Calculated properties

Within PBEsol, Cr2MnB2 (P4/mbm) (on the lattice of W2MnB2) is found to have a net moment of 0.54 μB per atom.
Within vdW-DF-cx, orthorhombic magnesium germanium nitride (Pna2_1) is found to have an energy of formation of -0.80 eV per atom.
CaAl2Si2 (P-3m1) (+3% biaxial strain in the (0001) plane, other dimensions held) was studied in PBE, where its mean distance to the nearest neighbour equals 2.679 Å, its shortest distance from Si to its first shell of neighbours equals 2.572 Å and its longest distance from Si to its first shell of neighbours equals 2.605 Å.
Within rev-vdW-DF2, GaIn3Sb4 (Amm2) is found to have an energy of formation of -0.08 eV per atom.
RbCd2AsS (I-4m2) was studied in PET-OMAD-S (machine-learned potential), where its energy of formation equals -0.44 eV per atom.
Experiment gives unstrained BaFeO3 (R3m) a volume of 13.08 Å³/atom (293 K, diffraction). Within PBEsol, cubic BaFeO3 (+0.5% biaxial strain in the (001) plane) is found to have a volume of 11.8 Å³ per atom.
TiGeSi2O8 (P3m1) was studied in r2SCAN (remark: doubtful), where its mean electron mass equals 4.88 electron masses.
Within r2SCAN, TaCuAl (Amm2) (at 6 GPa) is found to have a density of states within about 0.4 eV of the Fermi level of 0.510 states/eV per atom.